Computed values

monoclinic Ag2Cu4O7F (C2), widely separated impurity pair by DFT-r2SCAN -> density of states within about 0.4 eV of the Fermi level 0.430 states/eV per atom, interaction energy of the pair (negative for attraction) -0.165 eV
trigonal Ir7Rh2 (P-31m), (11-20) facet, film thickness 9.4 Å by DFT-r2SCAN -> surface energy 2.93 J/m²
La4BiTe7 (P-4m2), neutral La vacancy (next to 9 Te), 24-atom cell by DFT-r2SCAN -> mean outward shift of the defect site's first shell of neighbours 0.018 Å, largest shift of a host atom 0.142 Å
tetragonal Ti2NiZn5 (I4/mmm), (100) facet, film thickness 3.8 Å by DFT-r2SCAN -> net moment 0.39 μB per atom
monoclinic MnPdO4 (C2/m) by r²SCAN+rVV10 (remark: not the ground state) -> largest spin moment on one atom 2.709 μB
monoclinic SnGe2Te6 (C2/c), (110) facet, film thickness 8.7 Å by vdW-DF (remark: doubtful: it includes the strain energy of another functional's geometry) -> surface energy 0.18 J/m²
tetragonal BaZrN2 (I-42d) by mBJ -> calculated widest gap near the Fermi level 3.030 eV, calculated gap between filled and empty levels 3.030 eV [experimental value: BaZrN2 (P4/nmm): band gap 1.97 eV (polycrystal, optical absorption edge)]
trigonal IrRhNiAl3 (P3m1), Si_Al (next to 3 Ir, 2 Ni and 3 Rh), 1 out of 18 by mBEEF (remark: doubtful: it includes the strain energy of another functional's geometry) -> substitution energy 1.05 eV
monoclinic NbMo2Se6 (Cm), two-dimensional structure, 1-layer by HSE06+D3(BJ) -> density of states within about 0.2 eV of the Fermi level 0.347 states/eV per atom
hexagonal Ca2PdCuP2 (P-6m2), Ag_Pd, 1 out of 4 by DFT-HSE06 (remark: doubtful) -> density of states within about 0.4 eV of the Fermi level 0.142 states/eV per atom
monoclinic Au7AgIn2Sn2 (C2/m) by DFT-PBEsol -> lattice constant a 5.553 Å, lattice constant b 5.553 Å, lattice constant c 17.23 Å
trigonal PtTiNb2S8 (P3m1) by HISS -> density of states within about 0.4 eV of the Fermi level 0.265 states/eV per atom